First-principles data

Compound  Space group  Method  Mean atomic volume [A^3/atom]  expt.
NiTi7V7O24(PO4)  P1  r²SCAN+U  12.1  -
As1 Cu3 Mo1 Se3  Cmc21  r2SCAN  21.8  -
Ba1 O6 Sr1 Ta1 Y1  Pc  r2SCAN  14.6  -
Ba1 O4 Sr1  P4/mmm  HSE06  15.4  -
Fe1 O6 Ta1 Ti1  Fdd2  r²SCAN+U  12.1  -
As7 Ba8 Cu3 K1 O32 S1  P1  r²SCAN+U  17.4  -
Ag2 Hf1 S3  P31m  r²SCAN+rVV10  21.1  Ag2 Hf1 S3 (Cmce): volume = 20.21 Å³/atom (diffraction)
Cs1 F1 Mg6 N4 Na2 P6 Th4  I4/mmm  r2SCAN  20.3  -
InVF3  Pm-3m  r²SCAN+rVV10  14.4  -
S1 Se1 Ti1  Imma  r2SCAN  21.1  -
In2 La1 Pt1  Cmcm  r2SCAN  23.8  -
Hf1 Mo3 Se8  P3m1  HSE06+D3  19.8  -